zinc bismuth lead oxide ZnBi2PbO6 [R3]; HSEsol; calculated minimum direct band gap 2.961 eV
strontium lead titanium oxide SrPbTi2O6 [P4/mmm]; GGA-PBEsol; calculated minimum direct band gap 1.929 eV
SnSi2Ge3 [I-4m2]; HSE; calculated minimum direct band gap 0.822 eV
SnGe3Si2N8 [Imm2], (001) in-plane biaxial strain of -2%; GGA-PBEsol; calculated minimum direct band gap 2.424 eV
magnesium metasilicate [C2/m]; PBE0@PBE; calculated minimum direct band gap 7.329 eV; vs expt.: MgSiO3 (enstatite, Pbca): band gap 8.8 eV (300 K, normal-incidence specular reflectance)
KRb2AsF6 [Fm-3m], sheared by +2.25% between the [001] and [110] axes; HSE06@PBE; calculated minimum direct band gap 5.964 eV
Ru2GeSi [P21], -2.25% uniaxial strain along [010]; GW (G₀W₀@PBE) (remark: doubtful: the gap is so narrow that the bands may be crossed or inverted); calculated minimum direct band gap 0.293 eV; vs expt.: unstrained RuSi0.5Ge0.5 (alloy, P213): band gap 0.2 eV (electrical transport)
Ga3P2As [I-4m2]; PBE0; calculated minimum direct band gap 2.881 eV
zinc telluride [P6422]; GW (G₀W₀@PBE); calculated minimum direct band gap 0.851 eV; vs expt.: ZnTe (F-43m): band gap 2.2 eV (approximate)
gallium aluminum oxide GaAlO3 [R3c]; revPBE+D3; calculated minimum direct band gap 3.788 eV; vs expt.: GaAlO3 (alloy, R-3c): band gap 6.45 eV (film, XPS energy-loss onset)
yttrium orthotantalate [I-4m2], (001) in-plane biaxial strain of +2.4%; HSE06@PBE; calculated minimum direct band gap 4.747 eV; vs expt.: unstrained YTaO4 (C2/c): optical gap 5.0 eV (single crystal, absorption edge from Tauc plots of polarized transmittance)
Al2GaAs2Sb [P3m1]; B3PW91; calculated minimum direct band gap 1.094 eV
wurtzite carborundum, (11-20) in-plane biaxial strain of +1%; GGA-PBEsol; calculated minimum direct band gap 3.831 eV; vs expt.: unstrained SiC (3C, F-43m): smallest direct gap 6.0 eV (298 K)
gallium monoselenide [C2/m]; PBEsol+D3(BJ); calculated minimum direct band gap 1.426 eV; vs expt.: GaSe (ε, P-6m2): smallest direct gap 2.13 eV (single crystal, 4.2 K, magneto-optical absorption)
scandium copper indium oxide ScCu2InO4 [C2/m]; GGA-PBEsol; calculated minimum direct band gap 1.246 eV
sinoite (disilicon dinitride oxide), (001) in-plane biaxial strain of +0.5%; PBE0@PBE; calculated minimum direct band gap 7.072 eV